Simulation summary

| Formula | Symmetry | Case | Method | Result | experiment |
|---|---|---|---|---|---|
| LiNbRhTl | F$\bar{4}$3m | - | PET-OMat-S+D3(BJ) (machine-learned potential) | lowest Γ-point phonon frequency excluding acoustic modes (imaginary reported as negative) 157.9 cm^-1 | - |
| O$_{6}$SbY$_{3}$ | R$\bar{3}$ | - | r²SCAN | VRH shear modulus G 55.89 GPa; modulus of elasticity (Hill average) 148.4 GPa; elastic constant C$_{11}$ 225.2 GPa; elastic constant C$_{12}$ 91.67 GPa; elastic constant C$_{13}$ 114.8 GPa | - |
| Au$_{2}$Ni$_{7}$ | P$\bar{3}$1m | - | MACE-MPA-0 (machine-learned potential) | ΔH$_{f}$ 0.14 eV per atom | - |
| As$_{7}$B$_{3}$Ga$_{4}$ | R3m | -2% (0001) biaxial strain | HSE06 | calculated min. direct gap 1.240 eV; strain-induced change in total energy 10.10 meV atom⁻¹; mean in-plane normal stress in the tension-positive convention -4.440 GPa | - |
| CH$_{3}$F | P2$_{1}$/c | - | rMS-RPBEl | calculated band gap 7.93 eV | - |
| Fe2PtAu3Ir2 | Pmmm | -0.8% biaxial strain in the (010) plane | PBEsol | density of electronic states g(E) within roughly 0.2 eV on either side of the Fermi level 1.013 states/eV per atom; spin polarization near the Fermi level -48.90 %; maximum site-projected spin moment 3.143 Bohr magnetons; strain-induced change in total energy 1.590 meV atom⁻¹; mean in-plane normal stress in the tension-positive convention -2.091 GPa | - |
| CaCoMoO$_{6}$Sr | P4$_{2}$/m | - | PBEsol | mean atomic volume 11.6 Å^3/atom | - |
| Cs2KTiF6 | Fm-3m | - | r2SCAN-L | mean atomic volume 18.7 Å^3/atom | volume = 18.93 Å³/atom (diffraction) |